Computed values

Crystal	Symmetry	Case	Functional	Remark	Result	observed
Pb2GeO4	No. 139	-	DD-RSH-CAM	-	calculated energy gap 2.91 eV	-
ZrGe2O6	No. 162	-	DFT (r2SCAN)	-	reciprocal of the direction-averaged inverse hole effective mass 1.921 m_0; Voigt–Reuss–Hill shear modulus 126.0 GPa; VRH Young's modulus 320.7 GPa; elastic tensor component C11 423.5 GPa; elastic tensor component C12 169.5 GPa	-
PbMg2S3	No. 156	-	MS0	-	heat of formation -1.13 eV per atom	-
ZrO3	No. 63	at 4.5 GPa	B1WC	-	calculated lowest direct bandgap 4.793 eV	-
ZrW2O8	No. 164	-	r2SCAN+D3(BJ)	doubtful: it relaxed to a cell whose proportions differ from the given one's by over 8%	reciprocal of the direction-averaged inverse hole effective mass 3.027 m_0	-
In4PAsSb2	No. 39	-	r2SCANh	-	calculated energy gap 0.49 eV	-
Ba4NiSbO8	No. 65	-	TASK	-	largest local magnetic moment (spin contribution) 1.013 μB	-
Au6InAl	No. 123	-	DFT (r2SCAN)	-	heat of formation -0.14 eV per atom	-
AgCuF3	No. 221	-	MGGAC	-	mean density of states in a window of roughly ±0.2 eV centred on E_F 0.344 states/eV per atom	-
Mo6InSi	P4/mmm	-	PET-OMAD-S (machine-learned potential)	-	lowest zone-center optical phonon frequency (negative if imaginary) -46.43 1/cm	-
ZrTiTe4	No. 10	+2% uniaxial strain along [001]	r2SCAN+D3(BJ)	-	lattice parameter a 6.568 Å; b lattice parameter 3.871 Å; cell length c 6.872 Å; ρ_calc 6.171 g/cc; avg. NN distance r_NN 2.812 Å; d_min(Ti–first shell) 2.787 Å	ZrTiTe4 (P2/m): c = 6.55 Å (X-ray diffraction, on the paper's own axes)
ScCdIn2	No. 123	on the lattice of ScZnIn2	DFT (r2SCAN)	-	mean density of states in a window of roughly ±0.2 eV centred on E_F 0.314 states/eV per atom; average Fermi velocity 7.996 10⁵ m/s	-
RbAlPH	No. 186	-	HSEsol	-	calculated energy gap 2.85 eV	-
Sc6AlGaN8	No. 5	-	DFT (r2SCAN)	-	V/N 10.9 Å3/atom	-
SrAuAs	No. 187	-	DFT (r2SCAN)	-	heat of formation -1.04 eV per atom	-
LiSmPd2P2	No. 164	-	DFT-PBEsol	-	magnetic moment per atom 0.92 Bohr magnetons per atom	-